First-principles data

* SrMnSn in P4/nmm: HSE06 (remark: not the ground state) V/N 29.2 Å3/atom; vs experimental value: volume 28.01 Å³/atom (diffraction)
* Sc2HfInC in P4/mmm: vdW-DF-cx V/N 18.2 Å3/atom
* Zr$_{2}$Ti$_{3}$Al in R$\bar{3}$m: SevenNet-0 (machine-learned potential) V/N 19.1 Å3/atom
* Sc$_{8}$Zr$_{2}$ZnHg in I4/mmm, +1% uniaxial strain along [110]: HSE12s V/N 23.7 Å3/atom
* akimotoite (MgSiO$_{3}$) in R$\bar{3}$: PBEsol+D3(BJ) V/N 8.8 Å3/atom; vs experimental value: volume 8.75 Å³/atom (diffraction)
* Ba$_{2}$TlSbO$_{6}$ in I4/m, at 4 GPa: PBEsol V/N 14.4 Å3/atom
* Fr$_{2}$LuInI$_{6}$ in Fm$\bar{3}$m: r2SCAN+D3(BJ)-ATM V/N 48.6 Å3/atom
* BaHgSbH in P4/nmm: r²SCAN V/N 25.2 Å3/atom
* Li2CdZnSb2 in R3m: PBEsol V/N 22.5 Å3/atom
* BaAs$_{2}$ in P2$_{1}$/m: PET-OMat-S (machine-learned potential) V/N 30.1 Å3/atom; vs experimental value: BaAs2 (Pc): volume 28.99 Å³/atom (diffraction)
* Ga$_{4}$AlN$_{4}$As in I$\bar{4}$m2: r2SCAN-L V/N 13.1 Å3/atom
* Pb$_{2}$AlTaO$_{6}$ in R$\bar{3}$: r²SCAN V/N 12.1 Å3/atom
* A15 W, +1.2% biaxial strain in the (110) plane: PBEsol V/N 16.1 Å3/atom; vs experimental value: unstrained W (Pm-3n): volume 16.42 Å³/atom (diffraction)
* Ca6ZrSe8 in Fm-3m: PET-OMat-S (machine-learned potential) V/N 27.7 Å3/atom
* Ta8ZrNb3 in C2/m: HSE06 V/N 18.4 Å3/atom
* V$_{2}$TaSn in Cmcm, -2.25% biaxial strain in the (001) plane: r²SCAN V/N 15.8 Å3/atom
* Y$_{2}$TiAl$_{9}$ in P$\bar{3}$m1: LDA V/N 17.1 Å3/atom
* Cu$_{6}$ZnGe in P$\bar{6}$m2: HSE06 V/N 12.6 Å3/atom
* Sc$_{3}$CoNiZn in I4/mmm: HSE06 (remark: doubtful: the cells may be in different spin or electronic states, so their differences needn't come from the stated change) V/N 16.4 Å3/atom
* Hf$_{2}$TiSSe$_{5}$ in Cm, at 3 GPa: r2SCAN+D3(BJ) V/N 22.0 Å3/atom
* CsLiI$_{2}$ in Immm: r²SCAN V/N 43.1 Å3/atom
* SnGe$_{4}$SSe$_{4}$ in R3m, -3% uniaxial strain along [0001]: SevenNet-l3i5 (machine-learned potential) V/N 24.2 Å3/atom
* Pd in Fm-3m, +1.6% uniaxial strain along [111]: BLYP V/N 16.4 Å3/atom; vs experimental value: unstrained Pd (Fm-3m): volume 14.75 Å³/atom (diffraction)
* Ba$_{2}$AlAsO$_{6}$ in Fm$\bar{3}$m: MACE-MPA-0 (machine-learned potential) V/N 12.3 Å3/atom
* TeSe2 in R-3m, +1.5% uniaxial strain along [1-100]: rev-vdW-DF2 V/N 28.0 Å3/atom
* RuCoNiAl$_{3}$ in P4mm, -1% biaxial strain in the (110) plane: HSE06 V/N 11.9 Å3/atom
* Ca2Zn4AlGa3 in C222: LDA V/N 17.8 Å3/atom
* MgSe in P42/mnm, at 3 GPa: LDA V/N 24.7 Å3/atom
* HgSe in Pnma: PET-OMat-S+D3(BJ) (machine-learned potential) V/N 27.5 Å3/atom; vs experimental value: HgSe (F-43m): volume 27.98 Å³/atom (diffraction)
* Ca6S5 in C2/m: HSE06 V/N 25.0 Å3/atom
* Hg$_{2}$MgSe$_{2}$Te in Immm: SevenNet-0 (machine-learned potential) V/N 25.3 Å3/atom
* rhombohedral NaSc2BiO6 in R3, #146, at 8 GPa: r2SCAN+rVV10 V/N 12.0 Å3/atom